Calculated properties

Within PBE0, C14 GdRu₂ is found to have a ΔEf of -0.28 eV per atom. Experiment gives it a formation enthalpy of -65.1 kJ/mol (powder, direct synthesis calorimetry).
lithium tungsten oxide (No. 148) was studied in DFT (r2SCAN), where its ΔEf equals -2.42 eV per atom. When Li2WO4 (R-3) is measured, the formation enthalpy is -1603 kJ/mol.
Within r²SCAN0, Li2CdGeS4 (Pmn21) is found to have a ΔEf of -1.06 eV per atom.
A15 Nb3Ge (Pm-3n) was studied in hybrid DFT (HSE06), where its ΔEf equals -0.39 eV per atom.
Within r²SCAN+rVV10, gamma-CuBr (F-43m) is found to have a ΔEf of -0.30 eV per atom. Measurements on it find a formation enthalpy of -104.6 kJ/mol (sphalerite).
calcite-type manganese(II) carbonate was studied in PET-OMATPES (a learned potential that was trained on r²SCAN), at its own relaxed structure and not DFT's, where its ΔEf equals -1.73 eV per atom. When it is measured, the formation enthalpy is -894 kJ/mol (trigonal, 298 K).
NaInTe2 (I4/mcm) was studied in HSE06+D3, where its ΔEf equals -0.71 eV per atom.
Within SCAN, Th3P4-type hafnium(IV) nitride is found to have a ΔEf of -1.75 eV per atom.
orthorhombic germanium(IV) sulfide was studied in optB88-vdW, where its ΔEf equals -0.34 eV per atom. In experiments on GeS2 (P21/c), the formation enthalpy is -125 kJ/mol (at 298 K, by fluorine bomb calorimetry).
Within r²SCAN0, pyrite-type osmium ditelluride is found to have a ΔEf of -0.32 eV per atom.
Within PBE+D3, KYbW (No. 15) is found to have a ΔEf of -2.45 eV per atom.
nickel orthotellurate (No. 146) was studied in DFT (PBE), where its ΔEf equals -0.80 eV per atom. In the lab, it shows a formation enthalpy of -1265 kJ/mol (powder, 298 K, transpiration vapour pressure).
trinickel boride (No. 62) was studied in MS2, where its ΔEf equals -0.15 eV per atom. Experiment gives Ni3B (Pnma) a formation enthalpy of -88.9 kJ/mol, or -0.23 eV/atom (orthorhombic, 298 K).
Cr2(SO4)3 (R-3) was studied in revPBE+D3 (remark: D3 may have made this false), where its ΔEf equals -1.43 eV per atom. When it is measured, the formation enthalpy is -695.7 kcal/mol (298 K).
fangite (Tl₃AsS₄) was studied in r²SCAN+D4, where its ΔEf equals -0.40 eV per atom.
Within DFT (r2SCAN), BaCuSeF (P4/nmm) is found to have a ΔEf of -2.25 eV per atom.
cubic GaV₄S₈ was studied in LAK, where its ΔEf equals -1.12 eV per atom.
CsInCl₃ (No. 87) was studied in BEEF-vdW, where its ΔEf equals -1.64 eV per atom.
H4B2O4 (P21/c) was studied in vdW-DF-cx, where its ΔEf equals -1.37 eV per atom. Experiment gives H4B2O4 (phase not stated) a formation enthalpy of -335.6 kcal/mol, or -1.455 eV/atom (single crystal, 298 K, reaction calorimetry).
theta-Fe₄Al₁₃ was studied in rVV10, where its ΔEf equals -0.32 eV per atom.
Within optB88-vdW, La₄Cu₆MnS₁₀ (No. 2) is found to have a ΔEf of -1.31 eV per atom.
Tl2TeBr6 (P4/mnc) was studied in revTPSS, where its ΔEf equals -0.61 eV per atom.
Within revPBE+D3, alpha-aluminium oxide is found to have a ΔEf of -2.98 eV per atom. In the lab, Al2O3 (R-3c) shows a formation enthalpy of -1675.7 kJ/mol, or -3.4735 eV/atom (α).
Within BLYP, bixbyite-type thulium sesquisulfide is found to have a ΔEf of -2.19 eV per atom.